Calculated properties

formula & space group & system & expt. & functional & remark & result \\
\hline
Al2 As1 O8 P1 & P222 & - & - & PBE+D3 & doubtful & reciprocal of the direction-averaged inverse hole effective mass 4.596 m_0 \\
ordered Si₀.₅Ge₀.₅ & P3m1 & - & - & LDA & - & E_f 0.0 eV per atom \\
Mo1 O7 Sr3 Zr1 & I4mm & - & - & MACE-MPA-0 (machine-learned potential) & without LO-TO splitting & maximum zone-center phonon frequency (no LO-TO splitting) 638 cm-1 \\
cobalt(II) iodide & P-3m1 & at 2 GPa & - & rev-vdW-DF2 & - & atomic volume 25 Å³ per atom \\
ordered NiGe₀.₁₂₅Si₀.₈₇₅ & Pm & -1.5% biaxial strain in the (100) plane & - & SevenNet-0 (machine-learned potential) & - & atomic volume 12 Å³ per atom \\
O6 Pb1 Ru2 Sr1 & P4/mmm & - & - & PBE & - & unit cell dimension a 3.978 Å; lattice parameter c 7.967 Å; mass per unit volume 7.812 g/cc; average nearest-neighbor distance 2.151 Å \\
ordered HgS₀.₇₅Se₀.₂₅ & R-3m & at 1.5 GPa & - & WC & - & N(E) within ~0.2 eV of EF 0.393 states/eV per atom \\
alpha-silicon nitride & - & +0.8% biaxial strain in the (11-20) plane & unstrained Si3N4 (P31c): volume 10.49 Å³/atom (diffraction) & PET-MAD-S 1.6+D3(BJ) (machine-learned potential) & - & atomic volume 10 Å³ per atom \\